Calculated properties

compound & symmetry & case & theory & remark & bulk modulus [GPa] & experimental value \\
\hline
cubic barium calcium titanium oxide (BaCaTi$_2$O$_6$) & Fm$\bar{3}$m, #225 & - & DFT (PBEsol) & - & 185 & - \\
tetragonal GeHf$_2$O$_8$Si & I$\bar{4}$, #82 & - & MACE-MPA-0 (machine-learned potential) & - & 223 & - \\
trigonal Ge$_3$Hf$_2$O$_9$Sn & P3m1, #156 & - & MACE-MPA-0 (machine-learned potential) & - & 108 & - \\
trigonal In$_4$SSe$_3$ & P3m1, #156 & - & PET-OMAD-S+D3(BJ) (machine-learned potential) & - & 37 & - \\
titanium nitride & - & - & DFT (PBEsol) & - & 304 & bulk modulus 292 GPa \\
cubic carbon & Fd$\bar{3}$m, #227 & under 1.5 GPa pressure & PET-OMAD-S (machine-learned potential) & - & 430 & C (diamond, Fd-3m) at ambient pressure: bulk modulus 442 GPa (ultrasonic measurement) \\
beta-brass (CuZn) & - & - & DFT (PBE) & - & 114 & bulk modulus 116.2 GPa (298 K, adiabatic) \\
LiNbO3-type InFeO3 & R3c & - & SevenNet-l3i5 (machine-learned potential) & not the ground state & 164 & - \\
tetragonal tungsten trioxide & P4/nmm, #129 & - & DFT (PBEsol) & - & 187 & WO3 (P21/c): bulk modulus 27 GPa \\
Al3As2Sb & I-4m2 & on the lattice of Ga3As2Sb & PET-MAD-S 1.6 (machine-learned potential) & - & 64 & - \\
rhombohedral Ru-Ni-Al compound RuNiAl$_4$ & R$\bar{3}$m, #166 & - & PET-OMat-S (machine-learned potential) & - & 114 & - \\
L12 Ni$_3$Pd & Pm$\bar{3}$m, #221 & - & SevenNet-l3i5 (machine-learned potential) & - & 185 & - \\
tetragonal niobium phosphide & I4$_1$md, #109 & - & DFT (PBE) & - & 188 & bulk modulus 207 GPa (synchrotron XRD in a diamond anvil cell) \\
tetragonal AgIO$_4$ & I$\bar{4}$2m, #121 & - & MACE-MPA-0+D3(BJ) (machine-learned potential) & - & 15 & - \\
wurtzite ZnTe & P63mc & - & bond-order (force field) & - & 59 & ZnTe (cubic ZnS type, F-43m): bulk modulus 51 GPa (mean cation polyhedral modulus, equals crystal's by symmetry) \\
cubic molybdenum iridium silicide (MoIrSi) & F$\bar{4}$3m, #216 & - & DFT (PBE) & - & 219 & - \\